{"formula": "zinc blende InBi", "xc": "PBE", "formation energy [eV/atom]": 0.01}
{"formula": "ZrSi4CGe4", "sg": "Imm2", "xc": "PBE", "formation energy [eV/atom]": 0.13}
{"formula": "CsRbPb2I6", "sg": "P4/mmm", "xc": "PET-MAD-S 1.6 (machine-learned potential)", "formation energy [eV/atom]": -1.28}
{"formula": "CdLaPd", "sg": "P-62m", "xc": "SevenNet-0 (machine-learned potential)", "formation energy [eV/atom]": -0.70}
{"formula": "GeSi2C3", "sg": "P3m1", "xc": "PBE", "formation energy [eV/atom]": 0.13}
{"formula": "Mg2Ag3In3", "sg": "P-6m2", "xc": "PET-MAD-S 1.6 (machine-learned potential)", "formation energy [eV/atom]": -0.12}
{"formula": "Cs2CuScCl6", "sg": "P-3m1", "xc": "PBEsol", "formation energy [eV/atom]": -1.85}
{"formula": "In2NI", "sg": "P-6m2", "xc": "rVV10", "formation energy [eV/atom]": 0.06}
{"formula": "TiNb2Mo5", "sg": "Cm", "xc": "r2SCAN", "formation energy [eV/atom]": -0.10}
{"formula": "BaSrZrHfO6", "sg": "F-43m", "xc": "SevenNet-l3i5 (machine-learned potential)", "formation energy [eV/atom]": -3.29}
{"formula": "PtAgCuAl", "sg": "Pmmm", "xc": "PBEsol", "formation energy [eV/atom]": -0.37}
{"formula": "Ga6SbPS4", "sg": "C2/m", "xc": "PBE+D3(BJ)", "remark": "doubtful: it includes the strain energy of another functional's geometry", "formation energy [eV/atom]": -0.41}
{"formula": "ScLiH2F2", "sg": "R3m", "xc": "SevenNet-l3i5+D3(BJ) (machine-learned potential)", "formation energy [eV/atom]": -1.85}
{"formula": "BaAuInAs2", "sg": "P3m1", "xc": "PBEsol", "formation energy [eV/atom]": -0.56}
{"formula": "LiPdGa6", "sg": "P4/mmm", "xc": "PBE", "formation energy [eV/atom]": -0.25}
{"formula": "WMoO6", "sg": "Pmm2", "xc": "r2SCAN", "remark": "doubtful: it includes the strain energy of another functional's geometry", "formation energy [eV/atom]": -2.19}
{"formula": "FeCl2", "sg": "Pnn2", "xc": "SevenNet-0 (machine-learned potential)", "remark": "doubtful: it relaxed to a cell whose proportions differ from the given one's by over 8%", "formation energy [eV/atom]": -0.71, "observed": "FeCl2 (R-3m): formation enthalpy -341.8 kJ/mol (298 K, review of thermochemical data)"}
{"formula": "LiAgTaNbO6", "sg": "R3", "xc": "SCAN", "formation energy [eV/atom]": -2.46}
{"formula": "MoAl5", "sg": "R-3c", "xc": "MACE-MPA-0 (machine-learned potential)", "formation energy [eV/atom]": -0.25}
{"formula": "CsLaAu4O8", "sg": "I-4", "xc": "MACE-MPA-0+D3(BJ) (machine-learned potential)", "formation energy [eV/atom]": -1.09}
{"formula": "InS", "sg": "P6_3/mmc", "case": "started as P63/mmc", "xc": "r²SCAN+rVV10", "formation energy [eV/atom]": -0.75, "observed": "InS (Pnnm): formation enthalpy -140 kJ/mol (298 K, thermochemical tables)"}
{"formula": "Pb2MnO3F", "sg": "P4/nmm", "xc": "PBE+U", "formation energy [eV/atom]": -1.86}
{"formula": "CuAu-type InGaAs2", "xc": "r2SCAN", "formation energy [eV/atom]": -0.40}
{"formula": "PtWTe4", "sg": "P2/m", "xc": "rev-vdW-DF2", "formation energy [eV/atom]": -0.02}